{"formula": "wurtzite silicon carbide", "case": "external pressure of 6 GPa", "xc": "GFN1-xTB (tight binding)", "cell volume per atom [Å³/atom]": 11.0, "experiment": "SiC (P63mc) at ambient pressure: volume = 10.34 Å³/atom (diffraction)"}
{"formula": "Ta2NbCN2", "sg": "P3m1", "xc": "DFT (PBEsol)", "softest optical mode frequency at q = 0 (negative if unstable) [1/cm]": 118.7, "e-ph resistivity at 300 K (I ∥ ab) [μΩ cm]": 13.37, "c-axis electron-phonon resistivity at 300 K [μΩ cm]": 109.0, "λep": 0.268, "electron MFP at 300 K [nm]": 7.429}
{"formula": "Ti2RuAl", "sg": "P4/mmm", "xc": "DFT (r2SCAN)", "heat of formation [eV atom⁻¹]": -0.56}
{"formula": "merenskyite (palladium ditelluride)", "case": "(0001) biaxial strain, ε = +2.4%", "xc": "DFT (PBEsol)", "mean density of states in a window of roughly ±0.2 eV centred on EF [states/eV per atom]": 0.486, "avg. Fermi velocity vF [10⁵ m/s]": 6.399, "direction-averaged Drude plasma frequency [eV]": 5.638, "Drude plasma frequency for light polarized in the basal plane [eV]": 5.877, "Drude plasma frequency for light polarized along c [eV]": 5.128, "bulk resistivity × MFP, directional mean [10⁻¹⁶ Ω m²]": 12.78, "experiment": "PdTe2 (P-3m1): plasma energy = 4.5 eV (roughly, in the basal plane, at a low temperature, from the optical conductivity's spectral weight, on a single crystal); unstrained PdTe2 (P-3m1): plasma energy = 4.5 eV (in the basal plane, 10 K, infrared reflectivity)"}
{"formula": "ThCr2Si2-type LaCo2Si2", "xc": "DFT (PBEsol)", "a-axis lattice constant [Å]": 3.929, "unit cell dimension c [Å]": 10.08, "calculated density [g/cm3]": 6.677, "average nearest-neighbor distance ⟨dNN⟩ [Å]": 2.436, "experiment": "a = 4.018, c = 10.08 Å (diffraction)"}
{"formula": "rock-salt barium selenide", "case": "-3% [111] uniaxial strain", "xc": "rev-vdW-DF2", "cell volume per atom [Å³/atom]": 36.7, "experiment": "unstrained BaSe (Fm-3m): volume = 35.94 Å³/atom (diffraction)"}
{"formula": "cassiterite (tin dioxide)", "case": "(001) biaxial strain, ε = +0.75%", "xc": "TPSS", "cell volume per atom [Å³/atom]": 12.5, "experiment": "unstrained SnO2 (P42/mnm): volume = 11.91 Å³/atom (diffraction)"}
{"formula": "SnZn2O3", "sg": "I4/mmm", "xc": "SevenNet-0 (machine-learned potential)", "heat of formation [eV atom⁻¹]": -1.01}